DFT results

Crystal  Space group  observed  Theory  Result
trigonal nickel(II) iodide  #164  NiI2 (R-3m): ordered moment = 1.6 μB (for Ni, 4.2 K, neutron diffraction)  r²SCAN+rVV10  largest atom-resolved magnetic moment 1.40 μB; net magnetization 0.00 T; energy by which FM order is favored over the best competing order -10 meV per magnetic atom
CoO2  Pnma  -  r2SCAN  largest atom-resolved magnetic moment 0.61 μB; net magnetization 0.00 T; absolute DOS spin polarization at E_F 0.0 %; energy by which FM order is favored over the best competing order -14.1 meV per magnetic atom
CuVF6  P-1  -  r2SCAN  largest atom-resolved magnetic moment 0.75 μB; net magnetization 0.00 T
tetragonal Fe2RhSi  #131  -  r2SCAN  largest atom-resolved magnetic moment 3.04 μB; net magnetization 1.33 T; absolute DOS spin polarization at E_F 11 %; energy by which FM order is favored over the best competing order 129 meV per magnetic atom
tetragonal Sr2FeTaO6  #87  -  PBE  largest atom-resolved magnetic moment 3.79 μB; net magnetization 0.00 T; energy by which FM order is favored over the best competing order -48 meV per magnetic atom
monoclinic KCoS2  #15  -  r2SCAN  largest atom-resolved magnetic moment 2.38 μB; net magnetization 0.12 T; energy by which FM order is favored over the best competing order -107 meV per magnetic atom
monoclinic FePtO4  #11  -  r2SCAN  largest atom-resolved magnetic moment 1.64 μB; net magnetization 0.00 T; energy by which FM order is favored over the best competing order -42.5 meV per magnetic atom
rhombohedral TlIrF6  #166  -  r2SCAN  largest atom-resolved magnetic moment 0.90 μB; net magnetization 0.00 T; energy by which FM order is favored over the best competing order -5 meV per magnetic atom